Ge2Sn2Si3C [Amm2] was studied in PET-MAD-S 1.6 (machine-learned potential), where its B0 equals 75 GPa. Within PBEsol, WC-type MoN [P-6m2] is found to have an average volume per atom of 10 Å³/atom. As measured, MoN (P63mc) has a volume of 10.01 Å³/atom (diffraction).